We ran DFT-HSE06 on the lead molybdenum fluoride PbMoF6 (R-3) (remark: doubtful) and found that its calculated band gap is 2.2 eV. We ran DD-RSH-CAM on MgZn3Te4 (P-43m) (+3% biaxial strain in the (110) plane) and found that its calculated band gap is 2.3 eV. As measured, unstrained MgZn3Te4 (alloy, F-43m) has a band gap of 2.4 eV (UV-vis-NIR transmittance). We ran DFT-r2SCAN on In2GaAlP4 (Cm) and found that its calculated band gap is 1.7 eV. Experiment gives Al0.25Ga0.25In0.5P (alloy, F-43m) a band gap of 2.25 eV (disordered alloy, at direct-indirect crossover composition). When Mo2IrRh (P4/mmm) is calculated with optB88-vdW, the calculated band gap is 0.0 eV. When Pd3AgAuSn intermetallic (Pm) is calculated with r²SCAN+SOC, the calculated band gap is 0.0 eV. When Ti2AsS2 (C2/m) is calculated with HSE06+D3(BJ), the calculated band gap is 0.0 eV. We ran DFT-HSE06 on A15 V3Au ((001)-plane biaxial strain: -1.2%) and found that its calculated band gap is 0.0 eV. Experimentally, unstrained V3Au (A15, Pm-3n) has a band gap of 0 eV (a metal, no gap). When 1T-PdSe2 (P-3m1) (at 1 GPa) is calculated with HSE06+D3(BJ), the calculated band gap is 0.0 eV. Experimentally, PdSe2 (Pbca) at ambient pressure has a band gap of 0.4 eV (powder, resistivity). We ran DFT-HSE06 on MgCu intermetallic (P4/mmm) (in the MgNi lattice) and found that its calculated band gap is 0.0 eV. We ran EV93 on the calcium phosphide CaP3 (C2/m) and found that its calculated band gap is 0.6 eV. We ran r²SCANh on K2TaNb5O16 (P1) and found that its calculated band gap is 4.1 eV. We ran DFT-HSE06 on GeSiO4 (Cmmm) (at p = 6 GPa) and found that its calculated band gap is 5.6 eV. We ran MS-B86bl on the tin silicide SnSi2 (Imma) ((001)-plane biaxial strain: -1.5%) and found that its calculated band gap is 0.0 eV. We ran DFT-HSE06 on the potassium lithium copper bromide KLiCu2Br4 (I222) ([010] axis strained uniaxially by +0.5%) and found that its calculated band gap is 3.5 eV. When BaPbBO3Br (P3) ((0001)-plane biaxial strain: +2.4%) is calculated with DFT-r2SCAN, the calculated band gap is 4.4 eV. When ZrVB4 (P6/mmm) (1 + 1 superlattice) is calculated with DFT-r2SCAN, the calculated band gap is 0.0 eV. When BeO (F-43m) (at 2 GPa) is calculated with WC, the calculated band gap is 6.7 eV. Experimentally, BeO (wurtzite, P63mc) at ambient pressure has a band gap of 10.6 eV. When the cesium potassium indium chloride CsK2InCl4 (P2/m) (in the RbK2InCl4 lattice) is calculated with DD-RSH-CAM, the calculated band gap is 5.7 eV. We ran DFT-HSE06 on Ta3WSi2 (Fmm2) and found that its calculated band gap is 0.0 eV. We ran DFT-PBEsol on Ti2V3Ni intermetallic (R-3m) and found that its calculated band gap is 0.0 eV. When the indium gallium aluminum nitride InGaAlN3 (P3m1) ((11-20)-plane biaxial strain: -3%) is calculated with B1WC, the calculated band gap is 2.0 eV. We ran DFT-HSE06 on W3Ta (Pm-3n) and found that its calculated band gap is 0.0 eV. We ran DFT-r2SCAN on In3Al2As5 (I-4m2) (on the lattice of In3Al2P5) and found that its calculated band gap is 1.3 eV. We ran DFT-HSE06 on Zn2STe (P-4m2) (under uniaxial strain of +1.6% in the [001] direction, other dimensions fixed) and found that its calculated band gap is 1.9 eV. In experiments on unstrained ZnS0.5Te0.5 (alloy), the band gap is 2.36 eV. When the potassium sodium hafnium telluride K2Na2HfTe4 (C222) is calculated with DFT-HSE06, the calculated band gap is 2.7 eV. When Be2Al2Si2P3N3 (P1) is calculated with DFT-r2SCAN, the calculated band gap is 1.2 eV. When Ca2AgCd (Fm-3m) (on the lattice of Ca2AgIn) is calculated with OFR2, the calculated band gap is 0.0 eV. When the magnesium cadmium zinc oxide Mg2CdZnO4 (Pmmm) is calculated with RS-DDH, the calculated band gap is 3.1 eV. When Ga3P2Sb (Cm) is calculated with DFT-r2SCAN, the calculated band gap is 0.3 eV. As measured, Ga3P2Sb (alloy, F-43m) has a band gap of 1.65 eV (film). We ran DFT-HSE06 on the calcium magnesium telluride CaMgTe2 (P-4m2) and found that its calculated band gap is 3.2 eV. We ran HSEsol on Pt5SiP (P4/mmm) and found that its calculated band gap is 0.0 eV. When SrGeTa2O8 (C2/m) (on the lattice of SrGeV2O8) is calculated with DFT-HSE06, the calculated band gap is 6.0 eV.